Within DFT (PBEsol), In7P2As4Sb (space group R3m, no. 160) is found to have a G_H of 25.70 GPa, a polycrystalline Young's modulus (Hill) of 66.84 GPa, a second-order elastic constant C11 of 94.57 GPa, a second-order elastic constant C12 of 39.41 GPa, a second-order elastic constant C13 of 32.54 GPa and a second-order elastic constant C33 of 103.4 GPa.
Ga5Al2SbAs6 (space group R3m) was studied in DFT (PBEsol), where its G_H equals 38.57 GPa, its polycrystalline Young's modulus (Hill) equals 96.94 GPa, its second-order elastic constant C11 equals 123.7 GPa, its second-order elastic constant C12 equals 42.27 GPa, its second-order elastic constant C13 equals 33.00 GPa and its second-order elastic constant C33 equals 133.8 GPa.
Al3InP2As2 (space group Pmm2) was studied in r2SCAN meta-GGA, where its G_H equals 43.32 GPa, its polycrystalline Young's modulus (Hill) equals 109.7 GPa, its polycrystalline Poisson's ratio ν (Hill average) equals 0.266, its Vickers hardness predicted by an empirical model equals 6.541 GPa and its longitudinal sound speed in the polycrystalline material equals 6.062 km/s.
AlTiSi (space group Cmcm, no. 63) was studied in PET-OMAD-S (machine-learned potential), where its G_H equals 80.51 GPa, its polycrystalline Young's modulus (Hill) equals 196.5 GPa, its polycrystalline Poisson's ratio ν (Hill average) equals 0.220, its longitudinal sound speed in the polycrystalline material equals 7.606 km/s, its transverse acoustic velocity v_T in polycrystalline form equals 4.557 km/s and its θ_D from elastic constants equals 612.8 K.
Within PET-MAD-S 1.6 (machine-learned potential), Al2KLiS4 (space group I-4, no. 82) is found to have a G_H of 16.53 GPa, a polycrystalline Young's modulus (Hill) of 42.98 GPa, a second-order elastic constant C11 of 78.47 GPa, a second-order elastic constant C12 of 25.72 GPa, a second-order elastic constant C13 of 28.06 GPa and a second-order elastic constant C33 of 33.33 GPa.
GaAl3InCuS8 (space group R3m, no. 160) was studied in SevenNet-0 (machine-learned potential), where its G_H equals 29.00 GPa, its polycrystalline Young's modulus (Hill) equals 77.83 GPa, its second-order elastic constant C11 equals 133.2 GPa, its second-order elastic constant C12 equals 58.63 GPa, its second-order elastic constant C13 equals 51.58 GPa and its second-order elastic constant C33 equals 148.9 GPa.
Within DFT (PBEsol), zinc-blende GaN (space group F-43m, no. 216) (6 GPa) is found to have a G_H of 107.5 GPa, a polycrystalline Young's modulus (Hill) of 276.2 GPa, a second-order elastic constant C11 of 294.6 GPa, a second-order elastic constant C12 of 173.6 GPa and a second-order elastic constant C44 of 158.0 GPa. Experiment gives GaN (F-43m) a Young's modulus of 293 GPa (film, Berkovich nanoindentation), a C12 of 149 GPa (film, 515 nm, 295 K, surface Brillouin scattering) and a C44 of 157.7 GPa (film, 515 nm, 295 K, surface Brillouin scattering). Experiment gives GaN (F-43m) at ambient pressure a C11 of 285 GPa (4.7 K, picosecond acoustics). Experiment gives GaN (P63mc) at ambient pressure a shear modulus of 123 GPa (isotropic average of measured elastic constants).
PdCoB2 (space group Amm2, no. 38) was studied in MACE-MPA-0 (machine-learned potential), where its G_H equals 82.31 GPa, its polycrystalline Young's modulus (Hill) equals 220.2 GPa, its polycrystalline Poisson's ratio ν (Hill average) equals 0.338, its longitudinal sound speed in the polycrystalline material equals 6.296 km/s, its transverse acoustic velocity v_T in polycrystalline form equals 3.118 km/s and its θ_D from elastic constants equals 497.8 K.